Sc2S3 (space group No. 167) (+0.8% biaxial strain in the (11-20) plane) was studied in DFT (LDA), where its volume equals 20.2 Å³ per atom.
h-MgO (+0.75% biaxial strain in the (11-20) plane) was studied in DFT-HSE06, where its volume equals 11.1 Å³ per atom. When unstrained MgO (Fm-3m) is measured, the volume is 9.44 Å³/atom (diffraction).
Within SCAN+rVV10, ZrRhSb (space group No. 216) is found to have a volume of 20.4 Å³ per atom.
Within AM05, Ta3C2 (space group No. 127) is found to have a volume of 11.8 Å³ per atom.
PtAlGe (space group No. 216) was studied in OFR2, where its volume equals 17.2 Å³ per atom.
Within DFT-r2SCAN, BaYAgTe3 (space group No. 63) is found to have a volume of 32.8 Å³ per atom. Experiment gives it a volume of 31.42 Å³/atom (diffraction).
SiP (space group P-3m1) (+1% biaxial strain in the (0001) plane) was studied in DFT (LDA), where its volume equals 19.0 Å³ per atom. When unstrained SiP (Cmc21) is measured, the volume is 20.64 Å³/atom (293 K, diffraction).
CdI2-type ZrTe2 (+4.5% uniaxial strain along [1-100]) was studied in DFT (LDA), where its volume equals 28.9 Å³ per atom.
Al4N2PSb (space group No. 6) (+1.5% uniaxial strain along [001]) was studied in SevenNet-0 (machine-learned potential), where its volume equals 16.6 Å³ per atom.
Within DFT-PBEsol, SrLuCuS3 (space group No. 63) is found to have a volume of 20.3 Å³ per atom. Experimentally, it has a volume of 21.15 Å³/atom (298 K, diffraction).
Within GFN1-xTB (tight binding), wurtzite InP is found to have a volume of 26.7 Å³ per atom. When InP (F-43m) is measured, the volume is 25.27 Å³/atom (diffraction).
Within DFT-PBEsol, MgYPdGa (space group No. 216) is found to have a volume of 19.0 Å³ per atom.